Calculated properties

According to r2SCAN meta-GGA, K2Y2S3O (Pm) has a calculated Eg of 2.75 eV.

At the RPBE level, KCuO (I4/mmm) shows a calculated Eg of 1.33 eV.

At the HSE06 hybrid DFT level, brookite TiO2 (Pbca) shows a calculated Eg of 3.79 eV. In the lab, it shows a band gap of 3.1 eV (brookite).

At the DFT-LDA level, a nanosheet of ordered HfS₀.₅SeTe₀.₅ shows a calculated Eg of 0.00 eV.

According to GGA-PBE, CoBiTe (#10) (uniaxial strain ∥ [100]: +1.2%) has a calculated Eg of 0.00 eV.

According to r2SCAN meta-GGA, germanium monosulfide (#62) (in the GeSe lattice) has a calculated Eg of 1.69 eV. Measurements on unstrained GeS (orthorhombic layered, Pnma) find a band gap of 1.69 eV (80 K, optical absorption).

At the HSE06@PBE level, ordered WS₀.₂₅Se₁.₇₅ (#156) shows a calculated Eg of 1.15 eV.

According to revPBE, TiReS₄ (#187) (at 2 GPa) has a calculated Eg of 0.00 eV.

According to GW (G0W0@PBE), ordered Ge₀.₂₅Si₀.₇₅O₂ (#12) has a calculated Eg of 6.15 eV.

At the PBEsol+D3(BJ) level, diamond (carbon) (+3% isotropic strain within the (110) plane) shows a calculated Eg of 3.68 eV. In experiments on unstrained C (diamond II, Fd-3m), the band gap is 5.47 eV.

At the optB88-vdW level, AlB4N3As2 (Cm) (at 2 GPa) shows a calculated Eg of 0.38 eV.

At the rev-vdW-DF2 level, FeVN₂Cl₂ (#187) (uniaxial strain ∥ [11̄00]: -2%) shows a calculated Eg of 0.00 eV.

At the GGA-PBE level, spinel zinc gallate (+3.6% strain along [111], no Poisson relaxation) shows a calculated Eg of 2.26 eV.

At the WC level, PbTi₂GeO₆ (#99) shows a calculated Eg of 1.30 eV.

According to GGA-PBE, WTiAl₁₀ (#149) (-3% strain along [0001], no Poisson relaxation) has a calculated Eg of 0.00 eV.

At the GW (G0W0@PBE) level, Tl₃AsSe₂S (#8) shows a calculated Eg of 1.45 eV.

According to LDA (VWN), α-tin selenide (#62) has a calculated Eg of 0.48 eV. Experimentally, SnSe (Pnma) has a band gap of 0.88 eV (polycrystal, 95% dense, UV-Vis-NIR reflectance).

According to GGA-PBEsol, a nanosheet of ordered W₀.₅Mo₀.₅O₃ (biaxial in-plane strain ε = +1.6%) (remark: doubtful) has a calculated Eg of 1.62 eV.

According to r2SCAN meta-GGA, Ta2N (P-31m) has a calculated Eg of 0.00 eV. In experiments on Ta2N (hexagonal, P63/mmc), the band gap is 0 eV (metallic, no gap).

At the GGA-PBEsol level, half-Heusler NiScSb (#216) shows a calculated Eg of 0.28 eV. When it is measured, the band gap is 0.38 eV (Arrhenius fit of resistivity).

At the HSE06@PBE level, ordered Mg₀.₅Zn₀.₂₅Hg₀.₂₅S₀.₂₅Te₀.₇₅ (#25) (-1% isotropic strain within the (001) plane) shows a calculated Eg of 1.31 eV.

According to GW (G0W0@PBE), zinc-blende AlP (F-43m) (+3% biaxial strain in the (111) plane, other dimensions held) has a calculated Eg of 2.25 eV. Experimentally, unstrained AlP (sphalerite, F-43m) has a band gap of 2.5 eV (298 K).

At the HSE06@PBE level, NaInI₂O₆ (#7) shows a calculated Eg of 1.75 eV.

According to HSE06@PBE, ordered Sn₀.₅Si₀.₅O₂ (#9) (+2.4% strain along [010], no Poisson relaxation) has a calculated Eg of 4.86 eV.

According to HSE06 hybrid DFT, ordered SnZr₀.₅Ti₀.₅O₃ (#123) (at 12 GPa) has a calculated Eg of 2.08 eV.

According to GGA-PBEsol, bismuth ferrite (#161) (-0.5% isotropic strain within the (0001) plane) (remark: not the ground state) has a calculated Eg of 0.00 eV.

According to GGA-PBE, Rb3Na2Br5 (I4/mmm) (+1.5% biaxial strain in the (001) plane) has a calculated Eg of 3.77 eV.

According to HSE03, a nanosheet of W₃Se₅S has a calculated Eg of 1.91 eV.

According to r2SCAN meta-GGA, YNi2B2C (I4/mmm) (+2% biaxial strain in the (001) plane) has a calculated Eg of 0.00 eV. In experiments on unstrained YNi2B2C (I4/mmm), the band gap is 0 eV (a metal, no gap).

According to GGA-PBE, Li₂CuN (#156) (+4.5% strain along [112̄0], no Poisson relaxation) has a calculated Eg of 0.00 eV.

At the HSEsol level, Zn₆S₃SeTe₂ (#156) shows a calculated Eg of 1.34 eV.

At the WC level, zinc sulfide (#194) shows a calculated Eg of 1.54 eV. In the lab, ZnS (zincblende, F-43m) shows a band gap of 3.66 eV (300 K, direct).